First-principles data

rVV10 gives GeLiNiSc in F-43m (remark: without LO-TO splitting) a top zone-centre optical mode of 408 cm⁻¹. HISS predicts that LaAlSeS in Pm has a CBM effective mass of 0.38 m_e. HSE06 hybrid DFT gives ordered Sr0.5Ca0.5Cd in Fm-3m a B_0 of 27 GPa. r2SCAN meta-GGA gives CuIrMg4 in I422 a volume of 18.0 Å³ per atom. DFT-LDA gives Al2As5BGaIn in Cm a CBM effective mass of 0.33 m_e. r2SCAN meta-GGA predicts that N4Ta3Ti in P-6m2 has a volume of 10.5 Å³ per atom. r2SCAN meta-GGA gives YScInN3 in I4mm a harmonic mean of the directional hole effective masses of 0.404 m_e. TM predicts that Ir3NbSi4 in R3 (remark: doubtful: it includes the strain energy of another functional's geometry) has a formation energy from the elements of -0.57 eV per atom. optB88-vdW predicts that AgGaP2S2Se4 in C2 has a polycrystalline shear modulus in the Voigt-Reuss-Hill approximation of 13.72 GPa, a Young's modulus (Voigt–Reuss–Hill average) of 35.60 GPa, a max. Γ phonon freq. (computed cell) of 500.1 cm⁻¹ and a Poisson's ratio from the Hill-averaged bulk and shear moduli of 0.297. r2SCAN meta-GGA gives Ni2PdPtSi2 in P4mm ([001] axis strained uniaxially by +1.6%) a resistivity ρ at 300 K of 12.5 micro-ohm cm. r2SCAN-L predicts that AgSe3SrY in Cmcm has a formation energy from the elements of -1.65 eV per atom. r2SCAN meta-GGA gives N2OZr2 in I4/mmm a calculated electronic band gap of 2.04 eV. optB88-vdW predicts that BaHN in I4mm has a volume of 17.9 Å³ per atom. r2SCAN meta-GGA predicts that B2FeTi in Amm2 (remark: without LO-TO splitting) has a top zone-centre optical mode of 827 cm⁻¹. PET-OMAD-S (machine-learned potential) predicts that Ti5Pt3 in Im-3m has a volume of 15.4 Å³ per atom. HSE06 hybrid DFT predicts that IrLaZn in P-6m2 ([1-100] axis strained uniaxially by +1.6%) has a volume of 22.0 Å³ per atom. rVV10 gives I6MgTh in P-31m a formation energy from the elements of -1.50 eV per atom. DFT (PBEsol) predicts that ordered Sc0.25Al0.75N in Pm has a volume of 11.3 Å³ per atom. rVV10 predicts that tin(II) selenide (SnSe) in P3m1 (+2.4% biaxial strain parallel to (0001)) (remark: doubtful: it relaxed to a cell whose proportions differ from the given one's by over 8%) has a softest optical mode frequency at q = 0 (negative if unstable) of 123.6 cm⁻¹. r2SCAN+rVV10 predicts that Pt2RuV in P4/mmm (remark: doubtful) has a calculated electronic band gap of 0.00 eV. r2SCANh gives ScAlN2 in P-4m2 (at 8 GPa) a calculated electronic band gap of 3.17 eV. r2SCAN meta-GGA predicts that CdPb2Se6Sn3 in C2/m has a volume of 27.7 Å³ per atom. HSE06 hybrid DFT predicts that MgRu4Zr in F-43m (fixed MgZrCo4 cell) has a calculated electronic band gap of 0.00 eV. r2SCAN meta-GGA predicts that D022 Pd3Ta ([100] axis strained uniaxially by +3.6%) has an average DOS within approximately ±0.2 eV of the Fermi level of 0.355 states/eV per atom, a mean Fermi speed of 5.429 10⁵ m/s, a ΔE vs. the undeformed cell of 9.468 meV/atom and a uniaxial stress (tension positive) of 5.593 GPa. rVV10 gives CrF6InSn in P3 (remark: without LO-TO splitting) a top zone-centre optical mode of 504 cm⁻¹. rVV10 predicts that hydrogen (H) in Pa-3 (remark: doubtful: two programs disagree under rVV10) has a softest optical mode frequency at q = 0 (negative if unstable) of 99.18 cm⁻¹. PET-OMAD-S+D3(BJ) (machine-learned potential) predicts that H2HfTe in R-3m (fixed HfSeH2 cell) has a softest optical mode frequency at q = 0 (negative if unstable) of 60.79 cm⁻¹. HISS gives chalcopyrite silver gallium diselenide a calculated smallest valence-to-conduction band gap at the same k-point of 1.829 eV. As measured, AgGaSe2 (I-42d) has a band gap of 1.8 eV. TM gives GaSiTa2 in R3m an average DOS within approximately ±0.2 eV of the Fermi level of 0.516 states/eV per atom and a mean Fermi speed of 4.252 10⁵ m/s. HSE06 hybrid DFT predicts that cubic FeGaMn2 (-2% biaxial strain parallel to (001)) has a magnetic moment per atom of 2.84 μB/atom. Experimentally, unstrained FeGaMn2 (tetragonal Heusler (D0_22-type), I4/mmm) has a saturation moment per atom of 0.1775 μB (5 K, magnetometry). HSE06 hybrid DFT gives HfTiN in P4/nmm a calculated electronic band gap of 0.00 eV. r2SCAN meta-GGA gives CZTSe (Cu2ZnSnSe4) in I-42m (ε_biax = +2% in the (110) plane, all other strains zero) a softest optical mode frequency at q = 0 (negative if unstable) of 62.16 cm⁻¹.